TiPtNiCd [I-4m2, tetragonal] was studied in SevenNet-0 (machine-learned potential) (remark: doubtful: it relaxed to a cell whose proportions differ from the given one's by over 8%), where its softest optical mode frequency at q = 0 (negative if unstable) equals 53.46 cm^-1.
Within HSE06+D3, C<sub>7</sub>H<sub>9</sub>NO<sub>2</sub>Se [P1, triclinic] (+2.4% [001] uniaxial strain, lateral dimensions fixed) (remark: doubtful: a control may not isolate what it is meant to, or may not be quite as described) is found to have a calculated min. direct gap of 5.222 eV, a strain energy per atom of 0.261 meV atom⁻¹ and a uniaxial stress σ (positive in tension) of 0.815 GPa.
Within MACE-MPA-0 (machine-learned potential), FePdNi [I4mm] is found to have a softest optical mode frequency at q = 0 (negative if unstable) of 127.7 cm^-1.
Nb2Fe3 [I4/mmm] was studied in DFT (r2SCAN), where its density of states N(E) averaged over approximately E<sub>F</sub> ± 0.2 eV equals 0.733 states/eV per atom, its near-E<sub>F</sub> spin polarization equals 33.99 % and its largest single-site spin moment (m<sub>max</sub>) equals 2.416 μ_B.
Within DFT (r2SCAN), MgSnP2O8 [C2/m] is found to have an electron effective mass of 0.57 m_e.
Within GW (G₀W₀@r²SCAN), enargite-type copper selenophosphate (uniaxially strained by +1% along [100]) (remark: doubtful: the result may owe much to the strain of another method's geometry) is found to have a calculated min. direct gap of 0.624 eV. In the lab, unstrained Cu3PSe4 (Pmn21) shows a band gap of 1.35 eV (optical band gap).
Within MACE-MPA-0 (machine-learned potential), IrCo<sub>6</sub>Pt [P-6m2, hexagonal] (remark: without LO-TO splitting) is found to have a maximum zone-center phonon frequency (no LO-TO splitting) of 238 cm^-1.
Within DFT (r2SCAN), GaSbSe<sub>3</sub> [Cc, monoclinic] is found to have a calculated min. direct gap of 1.080 eV.
Mn<sub>5</sub>CoSi<sub>6</sub> [Immm, orthorhombic] was studied in hybrid DFT (HSE06) (remark: not the ground state), where its total magnetic moment per atom equals 1.03 μB per atom.
Within hybrid DFT (HSE06), SbS [P6<sub>3</sub>/mmc, hexagonal] is found to have a calculated band gap of 0.00 eV.
CrRh<sub>4</sub>CuAl<sub>2</sub> [P4/mmm, tetragonal] was studied in DFT (PBEsol), where its density of states N(E) averaged over approximately E<sub>F</sub> ± 0.2 eV equals 0.517 states/eV per atom, its near-E<sub>F</sub> spin polarization equals 52.03 %, its largest single-site spin moment (m<sub>max</sub>) equals 2.253 μ_B, its E<sub>MCA</sub> (positive: easy axis, negative: easy plane) equals -0.049 meV atom⁻¹, its K<sub>MCA</sub> (> 0 for an easy axis) equals -0.598 MJ/m³ and its orbital moment m<sub>orb</sub> of the most strongly magnetic element equals -0.004 μ_B.
Within DFT (r2SCAN), silver aluminium sulfide [Pna2<sub>1</sub>, orthorhombic] (uniaxially strained by +1.5% along [001]) (remark: doubtful) is found to have a hole effective mass (harmonic mean over directions) of 1.002 m_e.
Ti<sub>2</sub>NbVSi<sub>4</sub> [Pmmm, orthorhombic] (-4.5% equibiaxial strain in (010)) was studied in DFT (PBEsol), where its density of states N(E) averaged over approximately E<sub>F</sub> ± 0.2 eV equals 0.444 states/eV per atom, its strain energy per atom equals 73.20 meV atom⁻¹ and its average in-plane stress (tensile positive) equals -20.27 GPa.
vanadium monotelluride [Cmcm, orthorhombic] was studied in PBEsol+U, where its total magnetic moment per atom equals 0.00 μB per atom.
Within DFT (r2SCAN), LaFeSe3 [Pnma] (remark: doubtful: it includes the strain energy of another functional's geometry) is found to have an enthalpy of formation of -1.24 eV/atom.
Within DFT (PBEsol), Cu<sub>2</sub>SnTe<sub>3</sub> [Imm2, orthorhombic] (under 1 GPa) is found to have a cell volume per atom of 27.5 Å³ per atom.